First-principles data

We ran PET-OMat-S (machine-learned potential) on ordered MnS₀.₂₅Te₀.₇₅ [R3m] (remark: not the ground state) and found that its volume is 29.3 Å³/atom.

We ran r2SCAN on YScGa2 [Amm2] and found that its lowest optical phonon at the zone centre (negative if imaginary) is 106.0 cm⁻¹.

When rock-salt ZrN [Fm-3m] is calculated with AM05, the volume is 11.8 Å³/atom. Experimentally, it has a volume of 11.99 Å³/atom (diffraction).

When CuIn₄Sb₄S [R3m] is calculated with AM05, the volume is 31.4 Å³/atom.

We ran HSE03 on BaPt₂Li₄ [I4/mmm] and found that its volume is 17.6 Å³/atom.

We ran PET-OMAD-S (machine-learned potential) on Cu2CdGeS2Se2 [Fmm2] (-3.6% biaxial strain in the (001) plane, other dimensions held) (remark: without LO-TO splitting) and found that its highest zone-center phonon frequency is 376 cm-1.

We ran MACE-MPA-0 (machine-learned potential) on YTiIr₂Al [I4̄m2] (remark: without LO-TO splitting) and found that its highest zone-center phonon frequency is 326 cm-1.

When ordered Sn₀.₂Ge₀.₂Si₀.₆ [R3m] is calculated with PET-OMat-S (machine-learned potential), the lowest optical phonon at the zone centre (negative if imaginary) is 47.73 cm⁻¹.

When NiAs-type SnCu (+3% shear strain between [0001] and [11-20]) is calculated with LDA, the density of states within about 0.2 eV of the Fermi level is 0.322 states/eV per atom, the mean Fermi velocity is 11.58 10⁵ m/s, the energy relative to the unstrained cell is 2.873 meV/atom and the shear stress is 1.763 GPa.

We ran r2SCAN+D3(BJ) on cesium tin chloride [Pnma] and found that its calculated band gap is 3.47 eV. Experiment gives CsSnCl3 (phase not stated) an optical gap of 2.88 eV (optical transmission).

We ran r2SCAN on Hf2CuNi [Amm2] and found that its calculated band gap is 0.00 eV.

We ran HSE06 on Pb2ZnSeS2 [C2/c] and found that its calculated smallest direct gap is 1.608 eV and its hole mass (harmonic mean over directions) is 0.367 m_e.

We ran mBEEF on LiPbSb [P4/nmm] and found that its volume is 24.8 Å³/atom.

When SiCl₃ [R3̄] is calculated with HSE06+D3, the lowest optical phonon at the zone centre (negative if imaginary) is 26.11 cm⁻¹.

We ran PET-OMAD-S (machine-learned potential) on Y3AlHf2N4 [Cm] (remark: doubtful: it includes the strain energy of another functional's geometry) and found that its energy of mixing from Al2HfN2 and Y2HfN2 in the R-3m structure is 33.37 meV/atom.

When Sr2CdO3 [Immm] is calculated with GW (G₀W₀@r2SCAN), the calculated smallest direct gap is 3.569 eV.